DFT results

MgCu$_{4}$As$_{2}$ [R$\bar{3}$m] | r2SCAN | volume: 14.7 Å³/atom
KBa6Ag3Te14 [P63/mcm] | r2SCAN+rVV10 | volume: 34.6 Å³/atom
In$_{8}$Pb$_{2}$Sn [I4/mmm] | r2SCAN | volume: 27.4 Å³/atom
TbBiV2W2O12 [P21] | r2SCAN+U | volume: 11.9 Å³/atom
TiBeGe [P6$_{3}$/mmc] | PBEsol | volume: 13.0 Å³/atom
Ca3PtP2 [Pnma] | r2SCAN | volume: 22.7 Å³/atom
Na$_{3}$Ga$_{2}$V$_{3}$O$_{12}$ [C2/c] | r2SCAN+U | volume: 12.0 Å³/atom
LiAg$_{3}$In$_{4}$Te$_{8}$ [P$\bar{4}$] | r2SCAN | volume: 33.9 Å³/atom
BeB$_{2}$CN$_{4}$ [Pmmn] | HSE06 | volume: 10.9 Å³/atom
6R-TaS2 [R3m] | r2SCAN+rVV10 | volume: 19.4 Å³/atom; vs observed: TaS2 (Fmm2): volume = 35.06 Å³/atom (diffraction)
In(TeO$_{3}$)F [P2$_{1}$/c] | r2SCAN | volume: 14.8 Å³/atom; vs observed: volume = 14.35 Å³/atom (293 K, diffraction)
Tl2SnCl6 [Fm-3m] | r2SCAN | volume: 27.9 Å³/atom; vs observed: volume = 27.53 Å³/atom (diffraction)